{"formula": "Lu3FeO6", "sg": "Cmc2_1, No. 36", "case": "in the La3FeO6 lattice", "xc": "DFT (r2SCAN)", "net magnetic moment μ [μB/atom]": 0.50}
{"formula": "NbTa2Fe3", "sg": "P4/mmm, No. 123", "xc": "DFT (r2SCAN)", "net magnetic moment μ [μB/atom]": 0.51}
{"formula": "HfZrIr2Co2In2", "sg": "P-4m2, No. 115", "case": "-1.6% equibiaxial strain in (001)", "xc": "hybrid DFT (HSE06)", "net magnetic moment μ [μB/atom]": 0.25}
{"formula": "SRO", "sg": "Imma, No. 74", "case": "+1% equibiaxial strain in (010)", "lab value": "unstrained SrRuO3 (orthorhombic distorted perovskite (GdFeO3 type), Pnma): saturation moment per atom = 0.28 μB (high-field magnetization)", "xc": "DFT (r2SCAN)", "net magnetic moment μ [μB/atom]": 0.40}
{"formula": "YTiF6", "sg": "Fm-3m, No. 225", "case": "-1% equibiaxial strain in (110)", "xc": "DFT (r2SCAN)", "net magnetic moment μ [μB/atom]": 0.12}
{"formula": "Mn3FePb2F12", "sg": "C2, No. 5", "xc": "rev-vdW-DF2+U", "net magnetic moment μ [μB/atom]": 1.06}
{"formula": "RbMnTe2", "sg": "I-4m2", "xc": "hybrid DFT (HSE06)", "net magnetic moment μ [μB/atom]": 1.00}
{"formula": "MoRhNi2", "sg": "P4/mmm, No. 123", "xc": "DFT (PBEsol)", "net magnetic moment μ [μB/atom]": 0.10}
{"formula": "Fe3Mn2", "sg": "I4/mmm, No. 139", "xc": "r2SCAN+rVV10", "net magnetic moment μ [μB/atom]": 1.83}
{"formula": "BaVCl6", "sg": "R-3", "xc": "hybrid DFT (HSE06)", "net magnetic moment μ [μB/atom]": 0.12}
{"formula": "copper aluminate spinel", "xc": "TM", "net magnetic moment μ [μB/atom]": 0.14}
{"formula": "Fe4IrGa5", "sg": "P4/mmm", "xc": "rSCAN", "net magnetic moment μ [μB/atom]": 0.77}